First-principles data

HfMoC (P3m1, no. 156)
functional: r2SCAN
remark: doubtful
phonon-limited basal-plane resistivity at 300 K: 122.2 μΩ cm
c-axis ρe-ph at 300 K: 167.9 μΩ cm
EPC constant λ: 0.461
conduction-electron mean free path at 300 K: 2.744 nm

W₂Mo (P-3m1, no. 164)
functional: PBEsol
phonon-limited basal-plane resistivity at 300 K: 5.373 μΩ cm
c-axis ρe-ph at 300 K: 5.224 μΩ cm
EPC constant λ: 0.324
conduction-electron mean free path at 300 K: 15.38 nm

Pt₂Ga₃ (P-3m1, no. 164), using the Pt₂Cu₃ cell parameters
functional: PBEsol
phonon-limited basal-plane resistivity at 300 K: 11.75 μΩ cm
c-axis ρe-ph at 300 K: 23.12 μΩ cm
EPC constant λ: 0.451
conduction-electron mean free path at 300 K: 11.49 nm

rutile-type iridium oxide
functional: r2SCAN
phonon-limited basal-plane resistivity at 300 K: 7.431 μΩ cm
c-axis ρe-ph at 300 K: 12.46 μΩ cm
EPC constant λ: 0.168
conduction-electron mean free path at 300 K: 15.41 nm
experiment: resistivity 28 μΩ cm (rutile, single crystal, in the basal plane, 300 K, resistivity), resistivity 49 μΩ cm (rutile, single crystal, along c, 300 K, resistivity)